tricadmium silicate (space group P4/nmm, no. 129)
functional: PBEsol+D3(BJ)
remark: doubtful: it includes the strain energy of another functional's geometry
ΔEf: -1.73 eV atom⁻¹

SnCrMnO4 (space group P212121)
functional: r²SCAN
largest atomic spin magnetic moment: 4.530 μB

ScGa2Y3N6 (space group C2/m, no. 12)
functional: GGA-PBEsol
softest optical mode frequency at q = 0 (negative if unstable): 62.11 cm^-1

NaLiO8Cl2 (space group Amm2), -2.4% biaxial strain in the (100) plane
functional: GGA-PBE
a: 7.053 Å
cell length b: 6.646 Å
c-axis length: 6.755 Å
crystal density: 2.400 g/cm3
average nearest-neighbor distance: 1.592 Å
shortest center-to-vertex distance in the Li coordination polyhedron: 2.152 Å

GeBiSbSe4 (space group R3m, no. 160)
functional: rev-vdW-DF2
ΔEf: -0.29 eV atom⁻¹

Ga2AlN3 (space group P3m1, no. 156), at 12 GPa
functional: PET-OMat-S (machine-learned potential)
mean atomic volume: 10.7 Å^3/atom

thallium lead iodide (space group Pm-3m, no. 221)
functional: HSE
theoretical lowest direct bandgap: 1.928 eV
observed: TlPbI3 (Cmcm): band gap 2.17 eV (single crystal, UV-vis-IR absorption spectroscopy)

zirconium(IV) chloride (space group P2/c, no. 13), +3.6% shear strain between [001] and [010]
functional: LDA
remark: doubtful
harmonic average of the effective mass of holes over crystal directions: 1.450 m0

anatase-type ZrO2 (space group I41/amd), +3% uniaxial strain along [001]
functional: GGA-PBEsol
mean transverse strain ε_trans: -0.978 %

YSbTe4 (space group P-6m2, no. 187), at 3 GPa
functional: SevenNet-0 (machine-learned potential)
mean atomic volume: 31.8 Å^3/atom

SnSi3CGe3 (space group Pm, no. 6), +3% biaxial strain in the (001) plane, other dimensions held
functional: r²SCAN
average nearest-neighbor distance: 2.240 Å
shortest center-to-vertex distance in the Sn coordination polyhedron: 2.280 Å
longest center-to-vertex distance in the Sn coordination polyhedron: 2.280 Å

CaPbHf2O6 (space group P4/mmm, no. 123)
functional: SCAN
remark: doubtful
harmonic average of the effective mass of holes over crystal directions: 1.803 m0

Mg5S4Se (space group R3m)
functional: GGA-PBEsol
harmonic average of the effective mass of holes over crystal directions: 0.698 m0

AlIn5As6 (space group Cm, no. 8), +2% uniaxial strain along [010]
functional: PET-OMAD-S (machine-learned potential)
strain-induced change in total energy: 2.252 meV/atom
axial stress under uniaxial loading (tensile positive): 1.333 GPa

Fe2CoNiB4 (space group Pm, no. 6)
functional: GGA-PBE
a: 3.973 Å
cell length b: 2.984 Å
c-axis length: 5.321 Å
crystal density: 7.176 g/cm3
average nearest-neighbor distance: 1.960 Å
β angle of the conventional unit cell: 90.93 °

Al2SeS (space group P-6m2, no. 187), +1.6% biaxial strain in the (0001) plane, other dimensions held
functional: PBE+D3(BJ)
theoretical electronic band gap: 1.21 eV